At the r2SCAN level, NiRh$_{3}$ (P$\bar{6}$m2) shows an average volume per atom of 13.1 Å^3/atom.

According to PET-OMAD-S (machine-learned potential), Ca$_{2}$N (R$\bar{3}$m) ((0001)-plane biaxial strain: -0.75%) has an average volume per atom of 24.4 Å^3/atom. Measurements on unstrained Ca2N (R-3m) find a volume of 24.02 Å³/atom (298 K, diffraction).

At the r2SCAN+rVV10 level, orthorhombic SiS$_{2}$ (uniaxially strained by +2.4% along [100]) shows an average volume per atom of 24.3 Å^3/atom. When unstrained SiS2 (Ibam) is measured, the volume is 24.96 Å³/atom (diffraction).

According to PBE, wurtzite ZnS (uniaxially strained by -2% along [0001]) has an average volume per atom of 19.9 Å^3/atom. As measured, unstrained ZnS (P63mc) has a volume of 19.81 Å³/atom (diffraction).